Simulation summary

## KSrSb (P4/nmm, tetragonal)
DFT (PBEsol) results
minimum optical phonon frequency ω_min at the Γ point (imaginary modes negative): 25.90 cm^-1
strong-absorption edge at α = 10 × 10⁴ cm⁻¹: 1.843 eV
R at 589 nm: 32.25 %
real refractive index (589 nm): 3.475
extinction coefficient at 589 nm: 0.702
real refractive index (193 nm): 1.014

## Lu₃PbC (Pm-3m, cubic), constrained to the Lu₃SnC lattice
PET-OMat-S (machine-learned potential) results
polycrystalline longitudinal elastic wave velocity vl: 3.978 km/s
transverse wave speed cT in a polycrystalline solid: 2.422 km/s
Debye characteristic temperature from elastic data: 286.6 K

## Ti₂Pt₃ (Immm, orthorhombic)
PET-MAD-S 1.6 (machine-learned potential) results
remark: without LO-TO splitting
ω_max(Γ): 273 cm^-1

## ZrMoSi₂C₄ (P3m1, trigonal)
PET-OMat-S (machine-learned potential) results
minimum optical phonon frequency ω_min at the Γ point (imaginary modes negative): 19.92 cm^-1

## Si₃C₄ (C2/m, monoclinic)
Tersoff (force field) results
mean atomic volume: 10 Å³ per atom

## cinnabar (mercury sulfide)
r²SCAN+D3(BJ) results
computed E_gap: 1.7 eV
experiment: band gap = 2.0 eV (hexagonal, 300 K)

## Nb₆MoMn (Fmmm, orthorhombic)
r2SCAN meta-GGA results
mean atomic volume: 17 Å³ per atom

## Lu2Pd3ZnSi4 (P-4m2)
PBEsol+SOC results
remark: doubtful
density of states within about 0.2 eV of the Fermi energy: 0.312 states/eV per atom

## LaScAl₂O₆ (P-3m1, trigonal), ε = +1.5% along [11-20], all other strain components zero
r2SCAN meta-GGA results
strong-absorption edge at α = 10 × 10⁴ cm⁻¹: 5.010 eV
R at 589 nm: 11.28 %
real refractive index (589 nm): 2.011
extinction coefficient at 589 nm: 0.000
real refractive index (193 nm): 2.295
extinction coefficient at 193 nm: 0.531

## CoNi₃Cu₄ (P4mm, tetragonal)
EAM (force field) results
minimum optical phonon frequency ω_min at the Γ point (imaginary modes negative): 134.3 cm^-1

## PdIn₅ (P4/mmm, tetragonal), +0.75% [110] uniaxial strain
HSE06 hybrid DFT results
density of states within about 0.2 eV of the Fermi energy: 0.357 states/eV per atom

## calcium hydride (Fm-3m, cubic)
PET-MAD-S 1.6 (machine-learned potential) results
mean atomic volume: 13 Å³ per atom
experiment: CaH2 (Pnma): volume = 11.98 Å³/atom (diffraction)

## Ag₂HgSiSe₃Te (Cm, monoclinic), under biaxial strain of +1.5% in the (010) plane
DFT-LDA results
density of states within about 0.2 eV of the Fermi energy: 0.066 states/eV per atom

## C₆H₆IAs (P2₁/m, monoclinic)
HISS results
electron effective mass m*: 1.29 m₀

## Cu4ZnCdGe2S2Se6 (Cm)
EV93 results
computed E_gap: 0.3 eV

## Li₃MoO₃H₃ (R3, rhombohedral)
DFT (PBEsol) results
G_VRH: 24.08 GPa
isotropic Young's modulus in the Voigt–Reuss–Hill (VRH) scheme: 62.02 GPa
single-crystal elastic constant C11: 105.8 GPa
single-crystal elastic constant C12: 38.90 GPa
single-crystal elastic constant C13: 23.41 GPa

## AgMnTiS₄ (Imma, orthorhombic)
PBEsol+DMFT results
maximum long-time d-shell magnetic moment in the paramagnetic phase: 3.836 μB
largest instantaneous d-shell magnetic moment: 3.968 μB

## Sc₃AsSeS (Imm2, orthorhombic)
MS-B86bl results
mean atomic volume: 20 Å³ per atom

## Cs₃NbO₄ (Imm2, orthorhombic), under biaxial strain of -1.5% in the (001) plane
HSE06 hybrid DFT results
mean atomic volume: 26 Å³ per atom

## Hg₄SSeTe₂ (I-4, tetragonal)
MACE-MPA-0 (machine-learned potential) results
bulk modulus B: 37 GPa

## La₂S₂HF (Ama2, orthorhombic)
r²SCAN+SOC results
remark: doubtful: it includes the strain energy of another functional's geometry
formation enthalpy: -2.6 eV per atom

## Pb2SnTi3O9 (P4/mmm), at 2 GPa
HSE06 hybrid DFT results
computed lowest direct bandgap: 2.342 eV

## Ta₆W₅Nb (Immm, orthorhombic)
PET-OMAD-S (machine-learned potential) results
mean atomic volume: 17 Å³ per atom

## IrAlO₄ (I4₁md, tetragonal), ε = +2% along [110], all other strain components zero
MACE-MPA-0 (machine-learned potential) results
strain energy: 2.920 meV per atom
uniaxial stress σ (positive in tension): 4.580 GPa

## Ti₇In₄ (R-3m, rhombohedral), -0.5% [0001] uniaxial strain
DFT (PBEsol) results
average lateral strain: 0.121 %

## Fe₁₃Ge₃ (Pm-3m, cubic), under biaxial strain of -0.75% in the (001) plane
HSE06 hybrid DFT results
density of states within about 0.4 eV of the Fermi energy: 0.350 states/eV per atom
spin polarization around the Fermi energy: -31.43 %
maximum spin magnetic moment on a single atom: 3.052 μB

## P₄SeO₇ (P-1, triclinic), P = 6 GPa
r²SCAN+D3(BJ) results
mean atomic volume: 13 Å³ per atom

## RbVCl₆ (C2/m, monoclinic)
PET-OMat-S (machine-learned potential) results
remark: doubtful: it relaxed to a cell whose proportions differ from the given one's by over 8%; without LO-TO splitting
ω_max(Γ): 342 cm^-1

## NbW (Amm2, orthorhombic), -1.6% [001] uniaxial strain
DFT (PBEsol) results
mean atomic volume: 16 Å³ per atom

## Y₂Ga₂Se (R-3m, rhombohedral), under biaxial strain of -1.5% in the (0001) plane
r2SCAN meta-GGA results
εzz (z normal to the (0001) plane): 1.145 %

## PbLa₃Te₄ (Cmmm, orthorhombic)
TM results
remark: doubtful: it includes the strain energy of another functional's geometry
formation enthalpy: -1.3 eV per atom

## C5H4N2O3Te2 (P-1), at 2 GPa
HSEsol results
computed E_gap: 2.1 eV